First-principles data

Task: estimate the r2SCAN result for the (111) surface plane of Sr2PbO4 (strontium orthoplumbate) (Pbam).
Answer: IP 4.62 eV

Q: What does r2SCAN+rVV10 give for the (110) surface plane of ZnMgS2 (Pna21)?
A: The IP is 6.74 eV.

Q: What does r2SCAN+U give for the (010) surface of Y15ScMo16O48 (Cm)?
A: The IP is 3.17 eV.

Q: What does r2SCAN+rVV10 give for the (110) surface plane of zinc blende boron phosphide (F-43m)?
A: The IP is 5.71 eV.

Task: estimate the r2SCAN+rVV10 result for the (110) surface plane of CuCsO (Cmcm).
Answer: IP 1.62 eV

Task: estimate the r2SCAN result for the (001) surface plane of ErSF (P4/nmm) (remark: 4f levels left out).
Answer: IP 6.98 eV

Q: What does r2SCAN give for the (110) surface plane of Cs16SF15 (Fm-3m)?
A: The IP is 4.17 eV.

Q: What does r2SCAN+rVV10 give for the (20-1) surface plane of Li2PdBr4 (lithium tetrabromopalladate(II)) (C2/m)?
A: The IP is 6.20 eV.

Task: estimate the r2SCAN result for the (110) surface plane of spiroffite (Mn2Te3O8).
Answer: IP 4.79 eV

Q: What does r2SCAN give for the (100) surface of Ba2Zn3F10 (C2/m)?
A: The IP is 7.09 eV.

Task: estimate the r2SCAN+rVV10 result for the (10-2) surface plane of Bi3SbTe6 (P21/m).
Answer: IP 5.09 eV

Task: estimate the r2SCAN result for the (10-10) surface plane of zincite (zinc(II) oxide).
Answer: IP 5.87 eV
Measurements on it find an ionisation energy of 7.82 eV ((10-10) face).